DFT results

Crystal, Symmetry, System, experiment, Theory, Remark, Result
ordered AlSb0.5As0.5, Pmn2_1, -, -, DFT-PBEsol, -, formation energy from the elements -0.3 eV per atom
ScB12, Fm-3m, "(001) surface, 7.4 Å film", -, DFT-PBEsol, -, D(E) averaged from about 0.2 eV below to about 0.2 eV above E_F 0.238 states/eV per atom
GeSiTi, C2/c, "(100)-oriented surface, 10.6 Å thick film", -, DFT-PBEsol, -, mean NN distance 2.547 Å; separation of the film's two opposite outermost atomic planes 8.680 Å; shortest interatomic distance 2.520 Å
ordered AlP0.75As0.25, R3m, "neutral Al on the P site (site 1 of 3), supercell size: 32 atoms", -, DFT-PBE, doubtful, net magnetic moment of the simulation cell (spin only) 0.222 μB; max. atomic spin moment m_s 0.022 μB
Ge3Si5, P3m1, "B substituting for Si (site 3 of 5), 1 in 20", -, DFT-PBE, doubtful: it includes the strain energy of another functional's geometry, substitution energy 0.8 eV
CHf2N2Ti, P3m1, "substitutional Ge on the C site, 1 of 4 replaced", -, DFT-PBEsol, -, substitution energy 3.7 eV
4H-CSi, -, "(10-10)-oriented surface, d_slab = 5.4 Å, hydrogen termination", -, DFT-PBE, -, valence band maximum below the vacuum level 5.1 eV
MoNbS4, P-6m2, "neutral S-site vacancy (next to 3 Nb), 24-atom supercell, referenced to the pure elements", -, optB88-vdW, doubtful: it includes the strain energy of another functional's geometry, formation enthalpy 2.7 eV
α-GeSe, -, -, "formation enthalpy -50.3 kJ/mol, or -0.26066 eV/atom (298.15 K)", DFT (r2SCAN), doubtful: it includes the strain energy of another functional's geometry, formation energy from the elements -0.2 eV per atom
NbS3SeW, Cm, "atomically thin sheet, layer count 2", -, r2SCAN+D3(BJ), -, energy of cleavage 0.5 J/m^2
cubic AsB, -, "(110)-oriented surface, 16.9 Å thick film", -, DFT-PBEsol, -, electron affinity (EA) 4.9 eV
HSi3, P-3m1, -, -, HSE06@PBE, "doubtful: the k-points may have missed a band edge, or a crossing of bands", calculated band-gap energy 1.5 eV
Fe3Ni2, R-3m, "(0001)-oriented surface, 4.1 Å thick film", -, DFT (LDA), -, workfunction 4.5 eV
H4K2Pt, I4/mmm, "(100)-oriented surface, 5.7 Å thick film", -, HSE06@PBE, -, valence band maximum below the vacuum level 5.7 eV
Co3NiSi8, Cmmm, "neutral O interstitial, 24-atom supercell, referenced to the pure elements", -, DFT-PBEsol, doubtful, formation enthalpy -0.6 eV
TiNbSi4, P21/m, "(010) surface, 5.4 Å film", -, DFT-PBEsol, -, D(E) averaged from about 0.2 eV below to about 0.2 eV above E_F 0.493 states/eV per atom
Ge2SSe, Cm, "(010) surface, 3.8 Å film", "Ge2SSe (alloy, Pnma): ionisation energy 5.6 eV (XPS)", RPBE, -, valence band maximum below the vacuum level 4.8 eV
hexagonal La2O2S, P-3m1, "(11-20) surface, 10.2 Å film", -, SevenNet-0 (machine-learned potential), -, surface energy γ 0.8 J/m^2
CsF6HfRb, P3m1, -, -, DFT-PBE, -, D_calc 4.789 g/cm3; mean NN distance 2.250 Å; a 6.364 Å; lattice parameter c 5.050 Å; mean nearest-neighbour (NN) distance of cesium for a coordination number of 12 3.220 Å; mean nearest-neighbour (NN) distance of rubidium for a coordination number of 12 3.224 Å
ordered Ta0.5Nb0.5C, R-3m, "substitutional Mo on the Nb site, 1 of 7 replaced", -, DFT-PBE, -, substitution energy 1.4 eV
AlAs3GaIn, P3m1, "(11-20)-oriented surface, 10.4 Å thick film", -, SCAN, -, valence band maximum below the vacuum level 5.2 eV
monoclinic ZrO2, P21/c, "(001) surface, 8.0 Å film", ZrO2 (phase not stated): electron affinity 2.5 eV, DFT-PBE, -, electron affinity (EA) 3.2 eV
Cl2ScY, P2/m, "atomically thin sheet, layer number N = 1", -, PBE+D3(BJ), -, D(E) averaged from about 0.2 eV below to about 0.2 eV above E_F 1.073 states/eV per atom
AuCu3-type YSn3, Pm-3m, "(111) surface, 13.4 Å film", -, WC, doubtful: it includes the strain energy of another functional's geometry, surface energy γ 0.6 J/m^2